We ran MACE-MPA-0 (machine-learned potential) on Cd$_{3}$S$_{2}$Te (I4/mmm, no. 139) and found that its atomic volume is 23.7 Å3/atom.
We ran PET-OMAD-S (machine-learned potential) on CaMoS2Cl (I-4m2) (+1.5% uniaxial strain along [100]) and found that its atomic volume is 23.5 Å3/atom.
We ran MACE-MPA-0 (machine-learned potential) on KLaMoO4 (I4mm) and found that its atomic volume is 14.8 Å3/atom.
When TiP (Fm-3m) is calculated with PET-MAD-S 1.6 (machine-learned potential), the atomic volume is 15.5 Å3/atom.
We ran GGA-PBEsol on ferroelectric orthorhombic HfO$_{2}$ (uniaxial strain ∥ [010]: +0.8%) and found that its atomic volume is 10.9 Å3/atom. As measured, unstrained HfO2 (P21/c) has a volume of 11.53 Å³/atom (diffraction).
When FeB$_{2}$O$_{4}$ (C2/c, no. 15) is calculated with PBE+U, the atomic volume is 8.4 Å3/atom.
When delta-WN (P-6m2) (+1% biaxial strain in the (0001) plane) is calculated with PET-MAD-S 1.6 (machine-learned potential), the atomic volume is 10.3 Å3/atom. In the lab, unstrained WN (P-6m2) shows a volume of 10.23 Å³/atom (diffraction).
We ran GGA-PBEsol on Cd2SSe (P3m1) (+0.75% biaxial strain in the (11-20) plane) and found that its atomic volume is 26.4 Å3/atom.
We ran GGA-PBE on Ga-I (under biaxial strain of +2.4% in the (100) plane) and found that its atomic volume is 21.0 Å3/atom. As measured, unstrained Ga (Cmce) has a volume of 19.59 Å³/atom (diffraction).
When MnSe (I-4m2, no. 119) (under biaxial strain of +1% in the (110) plane) is calculated with LDA, the atomic volume is 21.6 Å3/atom. In the lab, unstrained MnSe (P63mc) shows a volume of 24.70 Å³/atom (diffraction).
We ran GGA-PBE on Mo$_{4}$ZrN$_{5}$ (Immm, no. 71) and found that its atomic volume is 10.6 Å3/atom.
We ran GGA-PBEsol on BeS (P4$_{2}$/mnm, no. 136) and found that its atomic volume is 14.8 Å3/atom.